First-principles data

Within PBE+D3(BJ), rock-salt SnP is found to have a D(E) averaged from about 0.2 eV below to about 0.2 eV above E_F of 0.313 states/eV per atom and an average Fermi velocity of 14.08 10⁵ m/s.
rhombohedral In2TeSe (R3m) was studied in PET-OMAD-S+D3(BJ) (machine-learned potential), where its bulk modulus B_0 equals 33 GPa.
Within GW (G0W0@PBE), cubic CaTiO3 (Pm-3m) (keeping the PbTiO3 lattice) is found to have a calculated smallest valence-to-conduction band gap at the same k-point of 3.593 eV. In experiments on unstrained CaTiO3 (orthorhombic perovskite, Pnma), the smallest direct gap is 3.5 eV (Gamma-Gamma, approximate).
Within PBE, hexagonal NiAl (P-6m2) (keeping the AgAl lattice) is found to have a D(E) averaged from about 0.2 eV below to about 0.2 eV above E_F of 0.691 states/eV per atom, an average Fermi velocity of 4.196 10⁵ m/s, a highest spin magnetic moment among all atomic sites of 0.000 μ_B, a direction-averaged ω_p of 4.988 eV, an unscreened plasma energy in the basal plane of 4.091 eV and a c-axis unscreened plasma energy of 6.417 eV.
Within PBE0@PBE, bulk Janus 3R-MoSSe is found to have a calculated E_gap of 1.8 eV. Measurements on MoSSe (Janus 1H monolayer, P3m1) find an optical gap of 1.75 eV (monolayer, 77 K, photoluminescence).
tetragonal WMoO6 (P4/mmm) was studied in PBE, where its V/N equals 14 A^3/atom.
rhombohedral Cu3TeS3Cl (R3m) (+1.6% biaxial (0001) strain at constant perpendicular cell length) was studied in LDA+SOC, where its calculated smallest valence-to-conduction band gap at the same k-point equals 0.614 eV.
Within PBE+D3, trigonal PbHgTe2 (P3m1) is found to have a calculated E_gap of 0.3 eV.
orthorhombic Al6P5As (C222) was studied in PBE0@PBE, where its calculated smallest valence-to-conduction band gap at the same k-point equals 2.843 eV.
CsCl-type MnHg (Pm-3m) was studied in RPBE, where its magnetization M equals 0.0 Bohr magnetons per atom.
Within PBEsol, orthorhombic WVO4 (Cmmm) (under biaxial strain of -1% in the (001) plane) is found to have a D(E) averaged from about 0.2 eV below to about 0.2 eV above E_F of 0.563 states/eV per atom.
Within LDA, hexagonal TaSe2 (P63/mmc) (keeping the TaS2 lattice) is found to have a D(E) averaged from about 0.2 eV below to about 0.2 eV above E_F of 0.824 states/eV per atom.